First-principles data

Crystal; Symmetry; Case; Method; Result; lab value
GaN; P-6m2; at 10 GPa; PET-OMat-S (machine-learned potential); volume 9.8 Å³/atom; GaN (P63mc) at ambient pressure: volume = 11.52 Å³/atom (diffraction)
zinc-blende InP; F-43m; -2% uniaxial strain along [111]; GW (G₀W₀@PBE); theoretical smallest direct gap 1.216 eV; unstrained InP (zincblende, F-43m): band gap = 1.42 eV (0 K)
ordered Ga0.75Al0.25N; Cm, monoclinic; +1.5% [001] uniaxial strain; GGA-PBEsol; "longest distance from Ga to its first shell of neighbours 1.966 Å; mean transverse strain -0.357 %"; -
AlAsO4; I-4, tetragonal; -; vdW-DF-C09; lowest optical phonon at the zone centre (negative if imaginary) 158.0 cm⁻¹; -